{"compound": "2H delafossite cuprous ferrite", "method": "r²SCAN", "net magnetic moment μ [μ_B/atom]": 0.00, "measured": "CuFeO2 (delafossite, rhombohedral, R-3m): saturation moment per atom 1.25 μB (powder, in a saturating field, 8 K, pulsed-field magnetization)"}
{"compound": "Ag2 Al1 B1 O4", "space_group": "I-4", "method": "AFQMC on cohesion (against r²SCAN)", "auxiliary-field quantum Monte Carlo correction to the cohesive energy [eV per atom]": -0.03}
{"compound": "hafnium germanate", "space_group": "I41/a", "method": "r²SCAN+rVV10", "ρ [g/cm3]": 8.50, "energy above the convex hull of competing phases [meV atom⁻¹]": -21, "cohesive energy [eV per atom]": 6.59}
{"compound": "LiYAsH", "space_group": "P4/nmm", "method": "r²SCAN+rVV10", "net magnetic moment μ [μ_B/atom]": 0.00}